{"compound": "monoclinic Ag₂CO₃", "system": "biaxial ε∥ = +1.5%, (100) plane", "method": "DFT (PBEsol)", "lattice constant a [angstrom]": 3.101, "unit-cell parameter b [angstrom]": 9.728, "lattice parameter c [angstrom]": 5.023, "ρ_calc [g/cc]": 6.096, "mean nearest-neighbour distance [angstrom]": 1.590, "d_min(Ag–first shell) [angstrom]": 2.186, "lab value": "Ag2CO3 (P21/m): a = 4.852, b = 9.553, c = 3.255 Å (diffraction structure refinement, on the paper's own axes); unstrained Ag2CO3 (monoclinic, P21/m): density 6.077 g/cm³ (293 K)"}
{"compound": "ordered Cd₀.₅Zn₀.₅Te", "space_group": "P3m1, No. 156", "method": "PBEsol+D3", "bulk modulus B0 [GPa]": 52}